{"compound": "K2BaHgCl6", "space_group": "R3", "method": "HSE06", "calculated min. direct gap [eV]": 4.58, "calculated energy gap including spin-orbit interaction [eV]": 4.30, "calculated E_g^dir (with SOC) [eV]": 4.55}
{"compound": "NbCs5O4F2", "space_group": "Amm2, no. 38", "method": "r²SCAN+rVV10", "calculated min. direct gap [eV]": 4.16}
{"compound": "Ga5Rb8H15", "space_group": "Fd-3, no. 203", "method": "HSE06", "calculated min. direct gap [eV]": 3.68, "calculated energy gap including spin-orbit interaction [eV]": 3.66}
{"compound": "Zn2AsAt", "space_group": "I-42d, no. 122", "method": "HSE06", "calculated min. direct gap [eV]": 1.61, "calculated energy gap including spin-orbit interaction [eV]": 1.09, "calculated E_g^dir (with SOC) [eV]": 1.09}
{"compound": "MnYO3", "space_group": "P2_1/m, no. 11", "expt.": "MnYO3 (P63cm): optical gap 1.35 eV (powder, absorption edge)", "method": "HSE06", "calculated min. direct gap [eV]": 3.67}
{"compound": "Re2Hg5O10", "space_group": "P2_1/c, no. 14", "method": "HSE06", "calculated min. direct gap [eV]": 2.65, "calculated energy gap including spin-orbit interaction [eV]": 2.53, "calculated E_g^dir (with SOC) [eV]": 2.67}
{"compound": "OsMnLiO6", "space_group": "C2, no. 5", "method": "HSE06", "calculated min. direct gap [eV]": 1.56}
{"compound": "CsCo2SbBr8", "space_group": "R-3", "method": "HSE06", "calculated min. direct gap [eV]": 3.32, "calculated energy gap including spin-orbit interaction [eV]": 3.16}
{"compound": "Sn2K2S5", "space_group": "C2/c, no. 15", "expt.": "band gap 2.36 eV (monoclinic)", "method": "HSE06", "calculated min. direct gap [eV]": 2.62, "calculated energy gap including spin-orbit interaction [eV]": 2.40, "calculated E_g^dir (with SOC) [eV]": 2.62}
{"compound": "C9H8OS", "space_group": "P2_12_12_1, no. 19", "method": "HSE06", "calculated min. direct gap [eV]": 4.13, "calculated energy gap including spin-orbit interaction [eV]": 4.10}
{"compound": "K2MoAs2O9", "space_group": "P21/c", "method": "HSE06", "calculated min. direct gap [eV]": 4.31, "calculated energy gap including spin-orbit interaction [eV]": 4.31}
{"compound": "AgGe2AsSe6", "space_group": "C2/c, no. 15", "method": "HSE06", "calculated min. direct gap [eV]": 1.63, "calculated energy gap including spin-orbit interaction [eV]": 1.47}
{"compound": "NpScAg2O6", "space_group": "P2_1/c, no. 14", "method": "r²SCAN", "calculated min. direct gap [eV]": 0.77, "calculated energy gap including spin-orbit interaction [eV]": 0.50}
{"compound": "HfBa2Se3S", "space_group": "Immm, no. 71", "method": "HSE06", "calculated min. direct gap [eV]": 1.40, "calculated energy gap including spin-orbit interaction [eV]": 1.24, "calculated E_g^dir (with SOC) [eV]": 1.24}
{"compound": "NpHgCs2Cl6", "space_group": "Pmmn, no. 59", "method": "r²SCAN+rVV10", "calculated min. direct gap [eV]": 1.61, "calculated energy gap including spin-orbit interaction [eV]": 1.49}
{"compound": "KRbCs2F4", "space_group": "P2/m, no. 10", "method": "HSE06", "calculated min. direct gap [eV]": 7.53, "calculated energy gap including spin-orbit interaction [eV]": 7.45}
{"compound": "CaSbO2I", "space_group": "Cmcm, no. 63", "method": "HSE06", "calculated min. direct gap [eV]": 4.06, "calculated energy gap including spin-orbit interaction [eV]": 3.50, "calculated E_g^dir (with SOC) [eV]": 4.00}
{"compound": "ZnCaCsF6", "space_group": "C2/m, no. 12", "method": "HSE06", "calculated min. direct gap [eV]": 0.69}
{"compound": "K2GeF6", "space_group": "P63mc", "method": "HSE06", "calculated min. direct gap [eV]": 8.79, "calculated energy gap including spin-orbit interaction [eV]": 8.78}
{"compound": "C12H11Br2CuN3", "space_group": "P2_1, no. 4", "method": "HSE06", "calculated min. direct gap [eV]": 2.75}
{"compound": "RuCuF6", "space_group": "P-1, no. 2", "method": "r²SCAN+U", "calculated min. direct gap [eV]": 0.69}
{"compound": "AgTeAt", "space_group": "C2/m, no. 12", "method": "r²SCAN+rVV10", "calculated min. direct gap [eV]": 0.50, "calculated energy gap including spin-orbit interaction [eV]": 0.00}
{"compound": "KPb2NpBr8", "space_group": "P2/m", "method": "r²SCAN+U", "calculated min. direct gap [eV]": 2.61, "calculated energy gap including spin-orbit interaction [eV]": 1.71}
{"compound": "Np2LaNa3Se6", "space_group": "C2/m, no. 12", "method": "HSE06", "calculated min. direct gap [eV]": 1.93}
{"compound": "C8H6ClN3O", "space_group": "P-1, no. 2", "method": "HSE06", "calculated min. direct gap [eV]": 4.37, "calculated energy gap including spin-orbit interaction [eV]": 4.28}
{"compound": "MgBaS2", "space_group": "Cmcm, no. 63", "method": "HSE06", "calculated min. direct gap [eV]": 3.36, "calculated energy gap including spin-orbit interaction [eV]": 3.22}
{"compound": "C6H8BrN", "space_group": "Pnma", "method": "HSE06", "calculated min. direct gap [eV]": 3.85, "calculated energy gap including spin-orbit interaction [eV]": 3.74, "calculated E_g^dir (with SOC) [eV]": 3.75}
{"compound": "Nb3K2Br9", "space_group": "C2/m, no. 12", "method": "HSE06", "calculated min. direct gap [eV]": 1.47, "calculated energy gap including spin-orbit interaction [eV]": 1.43}
{"compound": "NiCaO3", "space_group": "P6_3/mmc, no. 194", "method": "HSE06", "calculated min. direct gap [eV]": 3.12, "calculated energy gap including spin-orbit interaction [eV]": 2.85}
{"compound": "KTbP2O7·2H2O", "space_group": "P2_1/c, no. 14", "method": "HSE06", "remark": "4f levels left out", "calculated min. direct gap [eV]": 6.88}
{"compound": "Tl3Ga9O2S13", "space_group": "P-6", "method": "HSE06", "calculated min. direct gap [eV]": 3.02, "calculated energy gap including spin-orbit interaction [eV]": 2.82, "calculated E_g^dir (with SOC) [eV]": 2.82}
{"compound": "PdTlH2F8", "space_group": "P-1, no. 2", "method": "r²SCAN+rVV10", "calculated min. direct gap [eV]": 1.14, "calculated energy gap including spin-orbit interaction [eV]": 1.04}